First-principles data

the hexagonal Ti (0001)/cubic C (110) interface, lattice match 2 was studied in r²SCAN+rVV10 (remark: this method failed a lab check: work of separation), where its W$_{sep}$ equals 6.47 J/m2. Within r²SCAN+rVV10, W (110) on top of HfO$_{2}$ (110) (polar orthorhombic hafnia type) is found to have an interface spacing of 2.05 Å. BeB$_{12}$N$_{2}$ (R$\bar{3}$m) was studied in HSE06, where its calculated E$_{gap}$ equals 3.82 eV. Within HSE06, Sr5Cd3Sb3F7 (P3) is found to have a calculated E$_{gap}$ of 1.18 eV. Within r²SCAN+rVV10, P42/mnm MoO2(100) on P3121 AlPO4(10-10) is found to have a closest atomic contact across the interface of 1.77 Å and an interface dipole barrier of 0.124 eV. P-3m1 ZrTe2(0001) on Fm-3m HgF2(111) was studied in r²SCAN+rVV10 (remark: this method failed a lab check: work of separation), where its W$_{sep}$ equals 0.582 J/m2. Within r²SCAN+rVV10 with HSE06 band edges, a tetragonal TaTe$_{4}$ (110) contact on cubic NaCl (110), lattice match 2 (remark: this method failed a lab check: a barrier's change between two metals on one substrate) is found to have an n-SBH of 2.99 eV and a p-SBH of 3.69 eV. P41212 SiO2(100) on Pbam Ca2SnO4(101) was studied in r²SCAN+rVV10, where its closest atomic contact across the interface equals 1.58 Å. the cubic BaF$_{2}$ (110)/proustite Ag$_{3}$AsS$_{3}$ (11$\bar{2}$0) interface was studied in r²SCAN+rVV10, where its W$_{sep}$ equals 0.389 J/m2, its closest atomic contact across the interface equals 2.33 Å and its interface dipole barrier equals -1.36 eV. the TaSi$_{2}$/In$_{2}$AsP (001) interface was studied in r²SCAN with HSE06 band edges (remark: this method failed a lab check: a barrier's change between two contacts on one III–V crystal; this method failed a lab check: a barrier's change between two nitrides or other such compounds on Si or Ge), where its n-SBH equals -0.116 eV and its p-SBH equals 0.867 eV. SrLaScSiO$_{6}$ (F$\bar{4}$3m) was studied in r²SCAN, where its E$_{f}$ equals -3.49 eV atom⁻¹. Within r²SCAN+rVV10, the WC-type MoP (10$\bar{1}$1)/tetragonal AlInAs$_{2}$ (100) [zincblende (110)] interface (remark: this method failed a lab check: work of separation) is found to have a W$_{sep}$ of 1.85 J/m2. AuCu3-type LuGa$_{3}$ was studied in r²SCAN, where its average volume per atom equals 18.0 A^3/atom. In experiments on it, the volume is 18.11 Å³/atom (diffraction). the fcc Pd (100)/TiSi$_{2}$ (010) [Cmcm] interface was studied in r²SCAN+rVV10, where its W$_{sep}$ equals 4.72 J/m2, its closest atomic contact across the interface equals 2.33 Å and its work function of Pd minus that of TiSi$_{2}$ equals -0.138 eV. Within r²SCAN+rVV10, the orthorhombic BaPd (010)/cubic YB$_{12}$ (110) interface, lattice match 2 is found to have a W$_{sep}$ of 2.09 J/m2, a closest atomic contact across the interface of 2.12 Å and a work function of BaPd minus that of YB$_{12}$ of -3.19 eV. Within DD-r²SCANH with spin-orbit coupling, Na3LiZn2Si2S8 (P-4) is found to have a calculated E$_{gap}$ of 5.45 eV.